Simulation summary

Pd3PtGe2Si2 (Pm) was studied in PBEsol, where its a equals 5.631 angstrom, its unit-cell parameter b equals 3.555 angstrom, its c lattice constant equals 6.107 angstrom, its density equals 9.721 g/cm^3, its average nearest-neighbour interatomic distance equals 2.452 angstrom and its mean separation ⟨d⟩ between platinum and its 6 closest neighbors equals 2.527 angstrom.

Ga-site In in zinc-blende gallium bismide (F4̄3m, cubic) (1 in 16) was studied in PBE, where its near-Fermi-level density of states (DOS, window half-width ≈ 0.4 eV) equals 0.098 states/eV per atom.

Within PBE+D3(BJ), YBiI₆ (R3, rhombohedral) is found to have a calculated band gap of 2.8 eV.

Within PBE, Sn2TiSiO8 (Immm) is found to have a mean separation ⟨d⟩ between titanium and its 6 closest neighbors of 1.990 angstrom.

The (010) surface of Al3PAsSb (Cm) (4.1 Å film) was studied in LDA, where its EA equals 4.0 eV.

The (112̄0) face of MgZnO₂ (R3̄m, rhombohedral) (6.1 Å film) was studied in PBE, where its EA equals 3.9 eV.

Within LDA, Cs2PbO3 (Cmcm) (remark: doubtful: it includes the strain energy of another functional's geometry) is found to have a ΔHf of -1.5 eV per atom.

Within PBE+D3(BJ), InGaSSe (P3̄m1, trigonal) is found to have an a of 3.801 angstrom, a c lattice constant of 16.11 angstrom, a density of 4.868 g/cm^3, an average nearest-neighbour interatomic distance of 2.512 angstrom and a mean layer spacing of 8.056 angstrom.

Within r²SCAN, Sc₃AlIn₂N₆ (C2/m, monoclinic) is found to have a ΔHf of -1.2 eV per atom.

SbVS₄ (P6̄m2, hexagonal) was studied in PBE+D3(BJ), where its near-Fermi-level density of states (DOS, window half-width ≈ 0.4 eV) equals 0.509 states/eV per atom, its spin polarisation near the Fermi level equals -17.34 % and its largest atomic spin magnetic moment equals 0.783 μB.

As measured, Cs2PdI2Br4 (I4/mmm) has a volume of 36.38 Å³/atom (diffraction). Cs₂PdI₂Br₄ (I4/mmm, tetragonal) was studied in rev-vdW-DF2, where its V/N equals 36 Å3/atom.

The neutral Li interstitial in CuAu-ordered InGaSb₂ (32-atom cell, from the pure elements) was studied in MS2 (remark: doubtful: it includes the strain energy of another functional's geometry), where its formation energy E_f equals -0.1 eV.

Measurements on bulk CdS (P63mc) find a band gap of 2.42 eV (bulk). The (101̄0) face of hexagonal cadmium monosulfide (14.3 Å film) was studied in PBEsol, where its calculated smallest valence-to-conduction band gap at the same k-point equals 1.325 eV.

As substituting for S in Janus SnSSe (P3m1) (1 in 9) was studied in LDA (remark: doubtful: it includes the strain energy of another functional's geometry), where its substitutional energy equals 1.5 eV.

Within PBEsol, CsScBr₂Cl (P4/mmm, tetragonal) is found to have a ΔHf of -1.8 eV per atom.

Within vdW-DF-cx, a sheet of CuAl2S4 (R3m) (2 layers) is found to have a near-Fermi-level density of states (DOS, window half-width ≈ 0.2 eV) of 0.332 states/eV per atom.

Within PBE, O-site N (site 1 of 2) in LuIn₂GaO₆ (R3, rhombohedral) (1 in 24) is found to have an a of 5.475 angstrom, a c lattice constant of 14.61 angstrom, a ⟨dNN⟩ (dopant site, 4-fold coordination) of 2.234 angstrom and a change in average atomic volume of 0.454 %.

A neutral Hf vacancy (site 1 of 2) in GeHf₃O₈ (P4̄m2, tetragonal) (24-atom cell, from the pure elements) was studied in PBEsol (remark: doubtful), where its formation energy E_f equals 19.0 eV.

Within HSE06, the (112̄0) face of Zn₃GeO₄ (R3m, rhombohedral) (8.5 Å film) is found to have an ionization energy of 6.1 eV.

A neutral Li vacancy in ferroelectric lithium metaniobate (40-atom cell, from the pure elements) was studied in PBEsol (remark: doubtful: it includes the strain energy of another functional's geometry), where its formation energy E_f equals 5.2 eV.

Within PBEsol, N-site Cl in rock-salt titanium(III) nitride (Fm3̄m, cubic) (1 in 16) is found to have an a of 4.260 angstrom, a ⟨dNN⟩ (dopant site, 6-fold coordination) of 2.364 angstrom and a change in average atomic volume of 4.027 %.

Within HSE06@PBE, the (100) face of lithium calcium germanate (Li₂CaGeO₄) (I4̄2m, tetragonal) (7.7 Å film) is found to have an ionization energy of 8.4 eV.

Mo-site Ta in SnMoS₄ (P6̄m2, hexagonal) (1 in 4) was studied in PBE (remark: doubtful: it includes the strain energy of another functional's geometry), where its substitutional energy equals -1.3 eV.

GeBiSbTe4 (C2/m) was studied in LDA, where its near-Fermi-level density of states (DOS, window half-width ≈ 0.4 eV) equals 0.442 states/eV per atom.

TiCrC₂ (R3̄m, rhombohedral) was studied in PBE, where its near-Fermi-level density of states (DOS, window half-width ≈ 0.4 eV) equals 0.579 states/eV per atom.

Within PBE+D3(BJ), Sn2SSe3 (P2/m) is found to have a ΔHf of -0.4 eV per atom.

A neutral Hf antisite on the Zr site (site 2 of 2) in HfZr₃O₈ (Pmm2, orthorhombic) (24-atom cell) was studied in PBE, where its calculated largest Eg near the Fermi energy equals 4.195 eV and its calculated E_gap (HOMO-LUMO) equals 4.195 eV.

The (100) face of Zr₂CN (P4/nmm, tetragonal) (9.8 Å film) was studied in LDA, where its workfunction equals 3.3 eV.

The (010) face of MgCdZn₂O₄ (Amm2, orthorhombic) (3.9 Å film) was studied in PBE+D3, where its calculated band gap equals 0.0 eV.

A sheet of cadmium dichloride (CdCl₂) was studied in PBEsol+D3, where its ionization energy equals 8.0 eV.

Experiment gives SnSe (Pnma) a hole mass of 0.15 m_e (orthorhombic, distorted NaCl). Within rev-vdW-DF2, orthorhombic stannous selenide (Pnma, orthorhombic) is found to have a hole effective mass mh* harmonically averaged over directions of 0.451 m0.

A (110) film of indium monophosphide (InP) (about 8 Å thick) was studied in r²SCAN, where its workfunction equals 4.9 eV.